We ran rSCAN on InSH in P-6m2 and found that its volume is 14 Å³/atom. When 15R-ZnS in R3m (-1.5% uniaxial strain along [1-100]) is calculated with PET-OMAD-S (machine-learned potential), the volume is 19 Å³/atom. When unstrained ZnS (15-layer polytype, R3m) is measured, the volume is 19.85 Å³/atom (diffraction). We ran PET-OMAD-S (machine-learned potential) on ordered Ga0.5Al0.5Sb in R3m (at 1 GPa) and found that its volume is 28 Å³/atom. When MgCdTe2 in R3m (-3% uniaxial strain along [0001]) is calculated with DFT (r2SCAN), the volume is 34 Å³/atom. When OsZrGe in P-62m is calculated with hybrid DFT (HSE06), the volume is 16 Å³/atom. We ran DFT (PBEsol) on Nb3TaSbN3 in Cm and found that its volume is 14 Å³/atom. When ordered In0.8Al0.2P0.2As0.8 in Imm2 is calculated with DFT (r2SCAN), the volume is 27 Å³/atom. When In7P3Bi2Sb2 in R3m is calculated with DFT (r2SCAN), the volume is 32 Å³/atom. We ran hybrid DFT (HSE06) on Ti3N in P6322 and found that its volume is 14 Å³/atom. We ran PET-OMat-S (machine-learned potential) on Ag3VTe4 in P-43m (+1% biaxial strain in the (110) plane) and found that its volume is 35 Å³/atom. We ran vdW-DF2 on Nb3IrPt2 in P4/mmm and found that its volume is 18 Å³/atom. We ran DFT (PBEsol) on Pb2PtCaO6 in Cmmm (+4.5% uniaxial strain along [100]) and found that its volume is 14 Å³/atom. We ran PET-OMat-S (machine-learned potential) on ordered Sr1.5Ca0.5Rh3Zn in R3m and found that its volume is 19 Å³/atom. We ran DFT (r2SCAN) on In2C3N6 in R32 and found that its volume is 14 Å³/atom. We ran DFT (PBEsol) on Ni2SrB2N in I4/mmm and found that its volume is 11 Å³/atom. When Zn3Pd3ScMg5 in Imm2 is calculated with SOGGA, the volume is 16 Å³/atom. When PtNb4 in R-3m is calculated with r2SCAN+SOC, the volume is 17 Å³/atom. We ran r2SCAN+rVV10 on AlAuS2 in P2/c (+0.75% uniaxial strain along [001]) and found that its volume is 19 Å³/atom. When ordered Hf0.5Zr0.5S0.75Se1.25 in P3m1 (+1.5% biaxial strain in the (0001) plane) is calculated with r2SCAN+D3(BJ), the volume is 25 Å³/atom. When Ba2Sb in I4/mmm (-1% uniaxial strain along [110]) is calculated with DFT (PBEsol), the volume is 41 Å³/atom. We ran DFT (PBEsol) on MoTa4 in R-3m (+1.5% uniaxial strain along [11-20]) and found that its volume is 17 Å³/atom. When PbAl4 in I4/m is calculated with TPSS, the volume is 20 Å³/atom. We ran DFT (r2SCAN) on MoZrSi in P-62m and found that its volume is 17 Å³/atom. When Al3Rh2Ni in P-3m1 is calculated with DFT (r2SCAN), the volume is 13 Å³/atom.